{"compound": "Ca-Pt-Al compound CaPt2Al9", "space_group": "P6/mmm", "system": "-1% biaxial strain in the (0001) plane", "method": "PBE", "unit cell dimension a [angstrom]": 8.130, "c-axis lattice parameter [angstrom]": 3.970, "ρ_calc [g cm⁻³]": 4.919, "nearest-neighbor distance averaged over all atoms [angstrom]": 2.623, "shortest Ca–neighbor distance in the first coordination shell [angstrom]": 3.468, "distance from calcium to the furthest atom in its first coordination sphere [angstrom]": 3.468}
{"compound": "ordered Cd0.5Zn0.5Se0.5Te0.5", "space_group": "R3m", "system": "-1.6% biaxial strain in the (0001) plane", "method": "PBE", "unit cell dimension a [angstrom]": 4.298, "c-axis lattice parameter [angstrom]": 21.59, "ρ_calc [g cm⁻³]": 5.542, "nearest-neighbor distance averaged over all atoms [angstrom]": 2.565, "shortest Te–neighbor distance in the first coordination shell [angstrom]": 2.648, "distance from tellurium to the furthest atom in its first coordination sphere [angstrom]": 2.838}
{"compound": "La-Li-In compound LaLi2In", "space_group": "Fm-3m", "system": "at 2 GPa", "method": "PBEsol", "unit cell dimension a [angstrom]": 6.929, "ρ_calc [g cm⁻³]": 5.343, "nearest-neighbor distance averaged over all atoms [angstrom]": 3.000, "shortest In–neighbor distance in the first coordination shell [angstrom]": 3.000, "distance from indium to the furthest atom in its first coordination sphere [angstrom]": 3.000, "relative volume change [%]": -4.202}
{"compound": "collapsed tetragonal CaFe2As2", "space_group": "I4/mmm", "system": "-1.6% biaxial strain in the (110) plane", "observed": "unstrained CaFe2As2 (I4/mmm): a = 3.883, c = 11.75 Å (powder X-ray diffraction with Si standard)", "method": "PBEsol", "unit cell dimension a [angstrom]": 3.923, "c-axis lattice parameter [angstrom]": 10.03, "ρ_calc [g cm⁻³]": 6.492, "nearest-neighbor distance averaged over all atoms [angstrom]": 2.430, "shortest As–neighbor distance in the first coordination shell [angstrom]": 2.274, "distance from arsenic to the furthest atom in its first coordination sphere [angstrom]": 2.274}
{"compound": "Fe2Pt3Pd3", "space_group": "P4mm", "system": "+2.4% biaxial strain in the (001) plane", "method": "PBEsol", "unit cell dimension a [angstrom]": 3.932, "c-axis lattice parameter [angstrom]": 7.444, "ρ_calc [g cm⁻³]": 14.66, "nearest-neighbor distance averaged over all atoms [angstrom]": 2.700, "shortest Pd–neighbor distance in the first coordination shell [angstrom]": 2.695, "distance from palladium to the furthest atom in its first coordination sphere [angstrom]": 2.780}
{"compound": "yttrium molybdenum selenide YMoSe3", "space_group": "P3m1", "system": "+3.6% biaxial strain in the (0001) plane", "method": "PBE+D3(BJ)", "unit cell dimension a [angstrom]": 4.087, "c-axis lattice parameter [angstrom]": 9.204, "ρ_calc [g cm⁻³]": 5.261, "nearest-neighbor distance averaged over all atoms [angstrom]": 2.572, "shortest Mo–neighbor distance in the first coordination shell [angstrom]": 2.430, "distance from molybdenum to the furthest atom in its first coordination sphere [angstrom]": 2.473}
{"compound": "Hf2PdH2", "space_group": "I4/mmm", "system": "-1.5% biaxial strain in the (001) plane", "method": "PBE", "unit cell dimension a [angstrom]": 3.158, "c-axis lattice parameter [angstrom]": 12.54, "ρ_calc [g cm⁻³]": 12.37, "nearest-neighbor distance averaged over all atoms [angstrom]": 2.229, "shortest Hf–neighbor distance in the first coordination shell [angstrom]": 2.071, "distance from hafnium to the furthest atom in its first coordination sphere [angstrom]": 2.071}
{"compound": "Ba2LaSbO6", "space_group": "C2/m", "system": "at 3 GPa", "method": "PBEsol", "unit cell dimension a [angstrom]": 10.44, "b lattice parameter [angstrom]": 6.021, "c-axis lattice parameter [angstrom]": 6.101, "ρ_calc [g cm⁻³]": 6.696, "nearest-neighbor distance averaged over all atoms [angstrom]": 2.174, "shortest La–neighbor distance in the first coordination shell [angstrom]": 2.325}
{"compound": "KNaAl2Te4", "space_group": "I422", "system": "+1.5% uniaxial strain along [001]", "method": "PBEsol", "unit cell dimension a [angstrom]": 8.294, "c-axis lattice parameter [angstrom]": 6.946, "ρ_calc [g cm⁻³]": 4.355, "nearest-neighbor distance averaged over all atoms [angstrom]": 2.859, "shortest Te–neighbor distance in the first coordination shell [angstrom]": 2.654, "distance from tellurium to the furthest atom in its first coordination sphere [angstrom]": 2.654}
{"compound": "Mo3CrCN3", "space_group": "Pm", "system": "at 1.5 GPa", "method": "PBEsol", "unit cell dimension a [angstrom]": 5.501, "b lattice parameter [angstrom]": 2.817, "c-axis lattice parameter [angstrom]": 5.573, "ρ_calc [g cm⁻³]": 8.677, "nearest-neighbor distance averaged over all atoms [angstrom]": 2.099, "shortest Mo–neighbor distance in the first coordination shell [angstrom]": 2.092}
{"compound": "Co-In-Bi compound Co4InBi", "space_group": "P-6m2", "system": "at 12 GPa", "method": "PBEsol", "unit cell dimension a [angstrom]": 4.213, "c-axis lattice parameter [angstrom]": 5.079, "ρ_calc [g cm⁻³]": 11.90, "nearest-neighbor distance averaged over all atoms [angstrom]": 2.436, "distance from cobalt to the furthest atom in its first coordination sphere [angstrom]": 2.767, "relative volume change [%]": -6.998}
{"compound": "lanthanum ruthenium silicide LaRu3Si2", "space_group": "P6/mmm", "system": "started as P6/mmm", "observed": "a = 5.676, c = 3.558 Å (powder XRD at room temperature)", "method": "PBEsol", "unit cell dimension a [angstrom]": 5.607, "c-axis lattice parameter [angstrom]": 3.609, "ρ_calc [g cm⁻³]": 8.419, "nearest-neighbor distance averaged over all atoms [angstrom]": 2.560, "shortest distance between ruthenium and a neighbouring atom [angstrom]": 2.424}
{"compound": "SrHfNi4Si4", "space_group": "C2/m", "system": "+3% biaxial strain in the (010) plane", "method": "PBEsol", "unit cell dimension a [angstrom]": 10.56, "b lattice parameter [angstrom]": 3.788, "c-axis lattice parameter [angstrom]": 8.053, "ρ_calc [g cm⁻³]": 6.821, "nearest-neighbor distance averaged over all atoms [angstrom]": 2.404, "shortest Hf–neighbor distance in the first coordination shell [angstrom]": 2.937}
{"compound": "LaScSi2O7", "space_group": "C2", "system": "+0.8% biaxial strain in the (010) plane", "method": "r2SCAN", "unit cell dimension a [angstrom]": 6.997, "b lattice parameter [angstrom]": 8.733, "c-axis lattice parameter [angstrom]": 4.713, "ρ_calc [g cm⁻³]": 4.126, "nearest-neighbor distance averaged over all atoms [angstrom]": 1.738, "shortest O–neighbor distance in the first coordination shell [angstrom]": 1.618}
{"compound": "platinum nickel germanide PtNiGe2", "space_group": "P21/m", "system": "+1.5% biaxial strain in the (001) plane", "method": "PBEsol", "unit cell dimension a [angstrom]": 5.536, "b lattice parameter [angstrom]": 3.650, "c-axis lattice parameter [angstrom]": 5.894, "ρ_calc [g cm⁻³]": 11.13, "nearest-neighbor distance averaged over all atoms [angstrom]": 2.399, "shortest Pt–neighbor distance in the first coordination shell [angstrom]": 2.500}
{"compound": "ordered ZnGa0.5Al1.5O4", "space_group": "Cm", "method": "PBE", "unit cell dimension a [angstrom]": 17.35, "b lattice parameter [angstrom]": 3.118, "c-axis lattice parameter [angstrom]": 5.402, "ρ_calc [g cm⁻³]": 4.678, "nearest-neighbor distance averaged over all atoms [angstrom]": 1.923, "interaxial angle β in the conventional cell [deg]": 95.95}
{"compound": "PbCdTe2", "space_group": "P3m1", "method": "PBE", "unit cell dimension a [angstrom]": 4.673, "c-axis lattice parameter [angstrom]": 8.793, "ρ_calc [g cm⁻³]": 5.739, "nearest-neighbor distance averaged over all atoms [angstrom]": 2.929}
{"compound": "ordered Ge0.1Si0.9", "space_group": "Imm2", "method": "PBEsol", "unit cell dimension a [angstrom]": 3.859, "b lattice parameter [angstrom]": 19.29, "c-axis lattice parameter [angstrom]": 5.454, "ρ_calc [g cm⁻³]": 2.662, "nearest-neighbor distance averaged over all atoms [angstrom]": 2.356}
{"compound": "CaCu5-type LaCo5", "observed": "a = 5.105, c = 3.996 Å (CaCu5 type), density 8.05 g/cm³ (CaCu5 type)", "method": "PBEsol", "unit cell dimension a [angstrom]": 4.945, "c-axis lattice parameter [angstrom]": 3.937, "ρ_calc [g cm⁻³]": 8.637, "nearest-neighbor distance averaged over all atoms [angstrom]": 2.502, "shortest Co–neighbor distance in the first coordination shell [angstrom]": 2.431, "distance from cobalt to the furthest atom in its first coordination sphere [angstrom]": 2.472}
{"compound": "SiO2", "space_group": "Ima2", "observed": "SiO2 (α tridymite, C2/c): density 2270 kg/m³, or 2.27 g/cm³", "method": "PBEsol", "unit cell dimension a [angstrom]": 9.857, "b lattice parameter [angstrom]": 8.626, "c-axis lattice parameter [angstrom]": 5.147, "ρ_calc [g cm⁻³]": 1.824, "nearest-neighbor distance averaged over all atoms [angstrom]": 1.615}
{"compound": "sodium copper fluoride Na2CuF4", "space_group": "P21/c", "observed": "a = 3.267 Å (single crystal, single-crystal X-ray diffraction, on the paper's own axes)", "method": "PBEsol", "unit cell dimension a [angstrom]": 3.302, "b lattice parameter [angstrom]": 9.216, "c-axis lattice parameter [angstrom]": 5.631, "ρ_calc [g cm⁻³]": 3.600, "nearest-neighbor distance averaged over all atoms [angstrom]": 2.017, "interaxial angle β in the conventional cell [deg]": 92.81}
{"compound": "rock-salt ScSb", "space_group": "Fm-3m", "observed": "a = 5.838 Å (NaCl type, X-ray diffraction)", "method": "LDA", "unit cell dimension a [angstrom]": 5.753, "ρ_calc [g cm⁻³]": 5.816, "nearest-neighbor distance averaged over all atoms [angstrom]": 2.877}
{"compound": "cobalt nickel silicide CoNi4Si10", "space_group": "I4/m", "method": "r2SCAN", "unit cell dimension a [angstrom]": 8.453, "c-axis lattice parameter [angstrom]": 5.358, "ρ_calc [g cm⁻³]": 4.984, "nearest-neighbor distance averaged over all atoms [angstrom]": 2.306, "shortest Si–neighbor distance in the first coordination shell [angstrom]": 2.303, "distance from silicon to the furthest atom in its first coordination sphere [angstrom]": 2.325}
{"compound": "Sr2CuCl4I2", "space_group": "I4/mmm", "method": "r2SCAN", "remark": "doubtful", "unit cell dimension a [angstrom]": 7.924, "c-axis lattice parameter [angstrom]": 9.486, "shortest Cl–neighbor distance in the first coordination shell [angstrom]": 2.374, "distance from chlorine to the furthest atom in its first coordination sphere [angstrom]": 2.374}